{"formula": "theta-Al2Cu", "sg": "I4/mcm", "xc": "GGA-PBEsol", "lowest zone-center optical phonon frequency (negative if imaginary) [cm⁻¹]": 146.1}
{"formula": "TaAu5", "sg": "C2/m", "case": "+3% biaxial strain in the (001) plane", "xc": "HSE", "D(E) averaged from about 0.2 eV below to about 0.2 eV above EF [states/eV per atom]": 0.348, "E_strain [meV per atom]": 18.63, "⟨σ∥⟩ (tension positive) [GPa]": 5.532}
{"formula": "Zr2Fe2Al", "sg": "Immm", "case": "-3% uniaxial strain along [100]", "xc": "EAM (force field)", "remark": "without LO-TO splitting", "top zone-centre optical mode [cm⁻¹]": 373}
{"formula": "Sr2MgBi2", "sg": "Cmc21", "xc": "DFT-LDA", "remark": "doubtful: it includes the strain energy of another functional's geometry", "ΔHf [eV atom⁻¹]": -0.84}
{"formula": "Ca2MgN2", "sg": "C2/m", "xc": "r²SCAN", "lowest zone-center optical phonon frequency (negative if imaginary) [cm⁻¹]": 147.7}
{"formula": "LiLuPtSn", "sg": "F-43m", "xc": "r2SCAN+rVV10", "ΔHf [eV atom⁻¹]": -0.99}
{"formula": "VPbO2", "sg": "R-3m", "case": "+3% uniaxial strain along [1-100]", "xc": "r²SCAN", "D(E) averaged from about 0.2 eV below to about 0.2 eV above EF [states/eV per atom]": 0.440, "average vF [10⁵ m/s]": 3.668, "spin polarization P close to the Fermi level [%]": 83.15, "maximum spin magnetic moment on a single atom [μ_B]": 1.599, "longitudinal stress in uniaxial tension (+) or compression (−) [GPa]": -0.111}
{"formula": "Ag2CdGeS4", "sg": "I-42m", "xc": "HSE", "calculated minimum direct band gap [eV]": 1.667, "lab value": "Ag2CdGeS4 (Pna21): band gap 2.32 eV (UV/vis/NIR diffuse reflectance)"}
{"formula": "NaGaIn2Cl6", "sg": "R-3", "xc": "GGA-PBEsol", "atomic volume [Å³/atom]": 25.4}
{"formula": "TiCd2Sn", "sg": "P4/mmm", "case": "on the lattice of TiAu2Sn", "xc": "HSE", "D(E) averaged from about 0.2 eV below to about 0.2 eV above EF [states/eV per atom]": 0.271, "average vF [10⁵ m/s]": 6.963}
{"formula": "TiRu3RhAl3", "sg": "Amm2", "xc": "GGA-PBEsol", "B0 [GPa]": 222}
{"formula": "CaBiSbTiO6", "sg": "R3", "xc": "GGA-PBEsol", "atomic volume [Å³/atom]": 13.8}
{"formula": "Z phase (NbCrN)", "case": "+3% shear strain between [100] and [001]", "xc": "r²SCAN", "lowest zone-center optical phonon frequency (negative if imaginary) [cm⁻¹]": 141.8}
{"formula": "W3Mn", "sg": "Cmmm", "xc": "PBEsol+DMFT", "long-time d-shell moment in the paramagnet (maximum over sites) [μ_B]": 1.970, "max. d-shell μ_inst [μ_B]": 2.710}
{"formula": "W3Co", "sg": "Pm-3n", "xc": "HSE", "net magnetic moment μ [Bohr magnetons per atom]": 0.68}
{"formula": "Hf2RuZn", "sg": "P4/mmm", "xc": "r²SCAN", "length of lattice vector a [Å]": 3.230, "lattice parameter c [Å]": 6.636, "volumetric mass density [g/cm3]": 12.55, "avg. NN distance rNN [Å]": 2.811, "average distance from Hf to its 8 nearest neighbors [Å]": 2.823}
{"formula": "BaSrWAlO6", "sg": "F-43m", "xc": "WC", "atomic volume [Å³/atom]": 12.0}
{"formula": "InGa2Al2P5", "sg": "R3m", "xc": "PET-OMat-S (machine-learned potential)", "polycrystalline shear modulus in the Voigt-Reuss-Hill approximation [GPa]": 43.56, "VRH Young's modulus [GPa]": 109.3, "elastic stiffness c11 [GPa]": 137.8, "elastic stiffness c12 [GPa]": 44.65, "elastic stiffness c13 [GPa]": 36.91, "elastic stiffness c33 [GPa]": 154.6}
{"formula": "Hf3MoSe5Te3", "sg": "P3m1", "xc": "HISS+SOC", "calculated band gap [eV]": 0.00}
{"formula": "ordered HgS0.75Se0.25", "sg": "R3m", "xc": "GGA-PBEsol", "remark": "without LO-TO splitting", "top zone-centre optical mode [cm⁻¹]": 276}
{"formula": "CaAgRhH6", "sg": "F-43m", "case": "+1.5% uniaxial strain along [001], other dimensions held", "xc": "GGA-PBEsol", "lowest zone-center optical phonon frequency (negative if imaginary) [cm⁻¹]": -157.9, "mean clamped-ion dielectric constant": 5.893, "polarization-averaged long-wavelength refractive index": 2.428, "ne − no": 0.007}
{"formula": "silver zinc tin sulfide", "sg": "Pc", "xc": "PET-OMAD-S+D3(BJ) (machine-learned potential)", "atomic volume [Å³/atom]": 21.6}
{"formula": "TiCoPtCu", "sg": "F-43m", "xc": "MACE-MPA-0 (machine-learned potential)", "lowest zone-center optical phonon frequency (negative if imaginary) [cm⁻¹]": 152.0}
{"formula": "NbWSi2C4", "sg": "P3m1", "xc": "GGA-PBEsol", "ΔHf [eV atom⁻¹]": 0.13}